First-principles data

- monoclinic Cr$_2$MnS$_4$ (space group C2/m), +1.2% uniaxial strain along [010]: DFT-PBEsol average volume per atom 16 Å³/atom; vs measured: unstrained Cr2MnS4 (Fd-3m): volume 18.45 Å³/atom (diffraction)
- rhombohedral Al$_2$Se$_3$ (space group R3), +2.25% biaxial strain in the (0001) plane: PBE+D4 effective mass of electrons 0.18 m₀
- GeCdZn4O6 (space group R3): DFT (LDA) average volume per atom 12 Å³/atom
- Cs3Bi2 (space group C2/c), -0.5% uniaxial strain along [100]: DFT-PBEsol longest Bi bond length in the first coordination shell 2.939 angstrom, mean lateral strain ε$_{lat}$ 0.163 %
- cubic BiO$_3$Tl (space group Pm$\bar{3}$m): DFT-PBEsol bulk modulus B$_0$ 113 GPa
- Al8P7As (space group Cm), -1% biaxial strain in the (010) plane: GLLB-SC (remark: doubtful) effective mass of electrons 0.24 m₀
- trigonal FeO$_8$Se$_2$Tl (space group P321): PBE+U heat of formation -1.2 eV per atom
- cubic FeO (space group Fm$\bar{3}$m), +1.6% biaxial strain in the (111) plane: WC net magnetization 2.0 μ_B/atom
- tetragonal Hf$_4$SiZn (space group I422), +2% uniaxial strain along [110]: DFT-PBE lattice constant a 6.667 angstrom, lattice parameter c 5.223 angstrom, mass per unit volume 11.55 g/cc, ⟨d$_{NN}$⟩ 2.764 angstrom, shortest bond length from Zn to its first coordination sphere 2.611 angstrom, longest Zn bond length in the first coordination shell 2.857 angstrom
- orthorhombic CdMgS$_4$Zn$_2$ (space group Amm2), +3.6% biaxial strain in the (010) plane: PET-OMat-S (machine-learned potential) E(ε) − E(0) 19.79 meV atom⁻¹, average in-plane normal stress (+ tensile, − compressive) 3.824 GPa
- CrGeTe3, sheet: RPBE electron affinity χ 4.5 eV
- orthorhombic CSi$_{11}$ (space group C222): DFT-r2SCAN heat of formation 0.6 eV per atom
- cubic Ag$_3$Mo (space group Fm$\bar{3}$m): MACE-MPA-0 (machine-learned potential) (remark: not the ground state) heat of formation 0.6 eV per atom
- In4PAs2Sb (space group Cm): PET-MAD-S 1.6+D3(BJ) (machine-learned potential) Voigt–Reuss–Hill shear modulus 24.35 GPa, Hill-averaged Young's modulus 63.78 GPa, polycrystalline Poisson's ratio ν (Hill average) 0.309, Vickers hardness (empirical model) 3.678 GPa, longitudinal wave speed c$_L$ in a polycrystal 4.008 km s⁻¹, polycrystalline transverse sound velocity 2.105 km s⁻¹
- Zr5Fe4As4 (space group R3m): DFT-PBE heat of formation -0.5 eV per atom
- RuCo3Si8 (space group Cmmm): DFT-PBE average volume per atom 13 Å³/atom